| Compound | Symmetry | Case | Functional | Remark | Result | expt. |
|---|---|---|---|---|---|---|
| Mn₂SbO₅ | P-1, #2 | - | r2SCAN | - | maximum atom-resolved spin moment 3.760 Bohr magnetons | - |
| MgFe₂O₄ | I4₁/amd, #141 | under biaxial strain of +1.6% in the (100) plane | PBEsol | - | maximum atom-resolved spin moment 3.703 Bohr magnetons; strain energy per atom 4.117 meV per atom; mean in-plane stress σ∥ (positive = tensile) 4.163 GPa | MgFe2O4 (spinel, Fd-3m): ordered moment 2.48 μB (for Fe, Fe3+ on octahedral B site, 14 mol% Mg on A sites, neutron diffraction) |
| Co₂NiCu₂ | P3m1, #156 | ε_[0001] = -0.75%, uniaxial | PBEsol | - | maximum atom-resolved spin moment 1.610 Bohr magnetons; stress along the uniaxial loading direction (positive for tension) -2.402 GPa | - |
| V₆RhCo₆Ga₁₆ | Fm-3m, #225 | - | PBE | - | maximum atom-resolved spin moment 0.210 Bohr magnetons | - |
| SrMn₂BiO₆ | I4mm, #107 | ε_[100] = -3.6%, uniaxial | HSE06 | - | maximum atom-resolved spin moment 3.470 Bohr magnetons | - |
| AgFeZr₂F₁₁ | C2/m, #12 | - | PBE+U | - | maximum atom-resolved spin moment 3.800 Bohr magnetons | - |
| K₂LiMn₃F₁₂ | C2/m, #12 | - | PBE+U | - | maximum atom-resolved spin moment 3.830 Bohr magnetons | - |
| Zn₄CrAlO₇ | P6₃/mmc, #194 | - | r2SCAN | - | maximum atom-resolved spin moment 2.980 Bohr magnetons | - |
| Rb₃NiF₅ | P4/mbm, #127 | - | r2SCAN | - | maximum atom-resolved spin moment 1.720 Bohr magnetons | - |
| CrVO3 | R32 | +2% biaxial strain in the (0001) plane, other dimensions held | PBE+U | doubtful: the run may have ended in a false, metastable or unconverged electronic or spin state | maximum atom-resolved spin moment 2.859 Bohr magnetons | - |
| Ba3V2MoO9 | P1 | - | r2SCAN | - | maximum atom-resolved spin moment 1.760 Bohr magnetons | - |
| KNaCoF₄ | Fmm2, #42 | - | PBE+U | - | maximum atom-resolved spin moment 2.740 Bohr magnetons | - |
| Pd2NiCd | Pmm2 | spins ferromagnetic | LDA | - | maximum atom-resolved spin moment 0.265 Bohr magnetons | - |
| CdCl2-type CoCl₂ | - | - | PBE+rVV10L | - | maximum atom-resolved spin moment 2.522 Bohr magnetons | ordered moment 3.1 μB (rhombohedral, for Co, neutron diffraction) |
| MnBi₂Se₄ | C2/m, #12 | - | r2SCAN | - | maximum atom-resolved spin moment 4.357 Bohr magnetons | ordered moment 3.45 μB (single crystal, for Mn, 4.2 K, single-crystal neutron diffraction) |
| MnSe | P6₃/mmc, #194 | - | BLYP | - | maximum atom-resolved spin moment 4.077 Bohr magnetons | - |
| Li₂MnCl₄ | Cmmm, #65 | - | r2SCAN+rVV10 | - | maximum atom-resolved spin moment 4.405 Bohr magnetons | - |
| VO₂ | I4₁/amd, #141 | - | HSE06 | - | maximum atom-resolved spin moment 1.027 Bohr magnetons | - |
| Na₂MnF₆ | Fm-3m, #225 | - | PBE0 | - | maximum atom-resolved spin moment 2.872 Bohr magnetons | - |
| IrMn | P4/mmm | +1.5% uniaxial strain along [110] | PBE | doubtful | maximum atom-resolved spin moment 1.206 Bohr magnetons | - |
| corundum-type Cr₂O₃ | - | - | LDA+U | - | maximum atom-resolved spin moment 2.772 Bohr magnetons | ordered moment 2.76 μB (for Cr, extrapolated to 0 K) |
| Ag₂NiP₂O₇ | C2/c, #15 | - | r2SCAN | - | maximum atom-resolved spin moment 1.710 Bohr magnetons | - |
| Eu5NiSn3 | P63/mcm | - | PBE+U | - | maximum atom-resolved spin moment 6.750 Bohr magnetons | - |
| NiCrO₃ | R3, #146 | - | PBE+U | - | maximum atom-resolved spin moment 2.751 Bohr magnetons | - |
| cubic GdNiSb | - | - | r2SCAN | - | maximum atom-resolved spin moment 6.834 Bohr magnetons | - |
| AgTlCrO₃ | Pnma, #62 | - | r2SCAN | - | maximum atom-resolved spin moment 2.700 Bohr magnetons | - |
| NaCoW₂O₈ | P2/c, #13 | - | PBE+U | - | maximum atom-resolved spin moment 3.100 Bohr magnetons | - |
| NaCoO2 | Pmmn | - | SCAN | - | maximum atom-resolved spin moment 1.842 Bohr magnetons | - |
| ScCrFeCoO6 | R3 | +1.5% shear strain between [1-100] and [0001] | HSE06 | - | maximum atom-resolved spin moment 3.998 Bohr magnetons | - |
| Co₃Sn₂S₂ | R-3m, #166 | under biaxial strain of -1% in the (0001) plane | PBEsol | - | maximum atom-resolved spin moment 0.343 Bohr magnetons | unstrained Co3Sn2S2 (rhombohedral shandite-type kagome, R-3m): ordered moment 0.269 μB (for Co, 2 K, neutron powder diffraction) |
| CoSnF₆ | Fm-3m, #225 | - | HSE06 | - | maximum atom-resolved spin moment 2.789 Bohr magnetons | - |
| LaMnF₆ | P4₂/mcm, #132 | - | r2SCAN | - | maximum atom-resolved spin moment 3.750 Bohr magnetons | - |